PBE+D3(BJ) predicts that MoSSe (P-6m2) ((0001) in-plane biaxial strain of +1.5%) has a lattice constant a of 3.257 Å, a lattice constant c of 12.32 Å, a density of 6.073 g/cm³, a mean distance to the nearest neighbour of 2.474 Å, a shortest distance from Mo to its first shell of neighbours of 2.425 Å and a longest distance from Mo to its first shell of neighbours of 2.522 Å.

LDA predicts that NbNiSi (niobium nickel silicide) (F-43m) (4.5 GPa) has a lattice constant a of 5.529 Å, a density of 7.063 g/cm³, a mean distance to the nearest neighbour of 2.394 Å, a shortest distance from Nb to its first shell of neighbours of 2.394 Å, a longest distance from Nb to its first shell of neighbours of 2.394 Å and a change in volume of -2.101 %.

PBE+U gives CdCr2Al2O7 (C2/c) a lattice constant a of 13.05 Å, a lattice constant b of 9.849 Å, a lattice constant c of 5.262 Å and a β of the conventional cell of 109.5 °.

GGA-PBEsol predicts that ordered Ba0.5Sr0.5Hf0.5Ti0.5O3 (Pmmm) ((100) in-plane biaxial strain of -2%) has a lattice constant a of 4.099 Å, a lattice constant b of 5.574 Å, a lattice constant c of 5.577 Å, a density of 7.132 g/cm³, a mean distance to the nearest neighbour of 2.127 Å and a shortest distance from Ba to its first shell of neighbours of 2.787 Å.

PBE+U predicts that BaCd2V2O8 (barium cadmium vanadium oxide) (R-3) has a lattice constant a of 5.470 Å and a lattice constant c of 22.13 Å.

GGA-PBEsol gives cubic Y2O3 (Ia-3) (at 12 GPa) a lattice constant a of 10.30 Å, a density of 5.489 g/cm³, a mean distance to the nearest neighbour of 2.182 Å, a shortest distance from Y to its first shell of neighbours of 2.178 Å, a longest distance from Y to its first shell of neighbours of 2.283 Å and a change in volume of -6.697 %. When Y2O3 (bixbyite, Ia-3) at ambient pressure is measured, a = 10.6 Å (phase in directionally solidified NiO-Y2O3 eutectic, X-ray diffraction). When Y2O3 (cubic, Ia-3) at ambient pressure is measured, the density is 5.03 g/cm³ (theoretical density).

rev-vdW-DF2 gives In2SbF (P-6m2) (at 2 GPa) a lattice constant a of 3.252 Å, a lattice constant c of 20.23 Å, a density of 6.640 g/cm³, a mean distance to the nearest neighbour of 2.806 Å, a shortest distance from In to its first shell of neighbours of 2.406 Å and a longest distance from In to its first shell of neighbours of 3.263 Å.

GGA-PBEsol predicts that ordered ZnS0.5Se0.25Te0.25 (Pmm2) ((010) in-plane biaxial strain of -2%) has a lattice constant a of 3.900 Å, a lattice constant b of 4.044 Å, a lattice constant c of 10.91 Å, a density of 5.137 g/cm³, a mean distance to the nearest neighbour of 2.379 Å and a shortest distance from Se to its first shell of neighbours of 2.414 Å.

GGA-PBE predicts that ordered Ga0.5Al0.5As0.5Sb0.5 (Pmm2) ((001) in-plane biaxial strain of -2%) has a lattice constant a of 4.146 Å, a lattice constant b of 4.153 Å, a lattice constant c of 6.086 Å, a density of 4.650 g/cm³, a mean distance to the nearest neighbour of 2.539 Å and a shortest distance from Al to its first shell of neighbours of 2.502 Å.

PBE+U predicts that Cs2KNi2F9 (cesium potassium nickel fluoride) (P63/mmc) has a lattice constant a of 6.161 Å and a lattice constant c of 15.17 Å.

PBE+D3(BJ) predicts that WMoSe3Te (P3m1) has a lattice constant a of 3.328 Å, a lattice constant c of 25.96 Å, a density of 8.595 g/cm³, a mean distance to the nearest neighbour of 2.564 Å, a shortest distance from Te to its first shell of neighbours of 2.695 Å and a longest distance from Te to its first shell of neighbours of 2.704 Å.

GGA-PBE predicts that Fe2Co2N (iron cobalt nitride) (P4/mmm) has a lattice constant a of 3.786 Å, a lattice constant c of 3.684 Å, a density of 7.657 g/cm³, a mean distance to the nearest neighbour of 2.022 Å, a shortest distance from N to its first shell of neighbours of 1.842 Å and a longest distance from N to its first shell of neighbours of 1.893 Å.

r²SCAN predicts that LaYAl2O6 (lanthanum yttrium aluminum oxide) (I-42m) (1.5 GPa) has a lattice constant a of 5.262 Å, a lattice constant c of 7.538 Å, a density of 6.011 g/cm³ and a mean distance to the nearest neighbour of 1.995 Å.

rev-vdW-DF2 predicts that Al3B5N8 (Pmm2) has a lattice constant a of 5.457 Å, a lattice constant b of 6.267 Å, a lattice constant c of 4.832 Å, a density of 2.483 g/cm³ and a mean distance to the nearest neighbour of 1.520 Å.

GGA-PBEsol predicts that YbMg2Sb2 (ytterbium magnesium antimonide) (P-3m1) has a lattice constant a of 4.624 Å, a lattice constant c of 7.407 Å, a density of 5.631 g/cm³ and a mean distance to the nearest neighbour of 2.910 Å. Experiment gives it a = 4.65, c = 7.54 Å (diffraction).

GGA-PBEsol predicts that Zr3Mo3Si2 (zirconium molybdenum silicide) (R32) ((0001) in-plane biaxial strain of -2%) has a lattice constant a of 7.100 Å, a lattice constant c of 8.945 Å, a density of 7.881 g/cm³, a mean distance to the nearest neighbour of 2.596 Å, a shortest distance from Mo to its first shell of neighbours of 2.534 Å and a longest distance from Mo to its first shell of neighbours of 3.169 Å.

GGA-PBEsol gives a freestanding sheet of InSe (indium selenide) a lattice constant a of 3.995 Å, a mean distance to the nearest neighbour of 2.640 Å, a height between the outermost atoms of 5.345 Å, a shortest distance from In to its first shell of neighbours of 2.640 Å and a longest distance from In to its first shell of neighbours of 2.776 Å.

PBE+U gives TmEuB12 (thulium europium boride) (P4/mmm) a lattice constant a of 5.837 Å and a lattice constant c of 4.123 Å.

r²SCAN predicts that ScTe (scandium telluride) (P63/mmc) has a lattice constant a of 4.137 Å, a lattice constant c of 13.77 Å, a density of 5.618 g/cm³, a mean distance to the nearest neighbour of 2.922 Å, a shortest distance from Te to its first shell of neighbours of 2.901 Å and a longest distance from Te to its first shell of neighbours of 2.988 Å. In the lab, it shows a = 4.097, c = 13.602 Å (293 K, diffraction). In the lab, ScTe (hexagonal, P63/mmc) shows a density of 5.65 g/cm³ (298 K).

GGA-PBEsol predicts that Cs2RuCl6 (Fm-3m) has a lattice constant a of 10.09 Å, a density of 3.749 g/cm³, a mean distance to the nearest neighbour of 2.601 Å, a shortest distance from Cs to its first shell of neighbours of 3.573 Å and a longest distance from Cs to its first shell of neighbours of 3.573 Å.

GGA-PBEsol predicts that InAl2Sb3 (indium aluminum antimonide) (P3m1) has a lattice constant a of 4.446 Å, a lattice constant c of 10.87 Å, a density of 4.766 g/cm³, a mean distance to the nearest neighbour of 2.690 Å, a shortest distance from Sb to its first shell of neighbours of 2.658 Å and a longest distance from Sb to its first shell of neighbours of 2.814 Å.

GGA-PBE gives half-Heusler MgCuSb (F-43m) a lattice constant a of 6.252 Å, a density of 5.698 g/cm³ and a mean distance to the nearest neighbour of 2.707 Å. In experiments on it, a = 6.15 Å.

GGA-PBE gives Zr2TiCr12Fe (P-6m2) a lattice constant a of 5.634 Å and a lattice constant c of 7.932 Å.

GGA-PBE predicts that CaCO3 (Ama2) (-1% biaxial strain in the (001) plane) has a lattice constant a of 8.441 Å, a lattice constant b of 6.482 Å, a lattice constant c of 4.652 Å, a density of 2.612 g/cm³, a mean distance to the nearest neighbour of 1.512 Å and a shortest distance from Ca to its first shell of neighbours of 2.365 Å. As measured, CaCO3 (Ama2) has a = 8.491, b = 6.391, c = 4.503 Å (diffraction, on the paper's own axes). As measured, unstrained CaCO3 (calcite, R-3c) has a density of 2.72 g/cm³.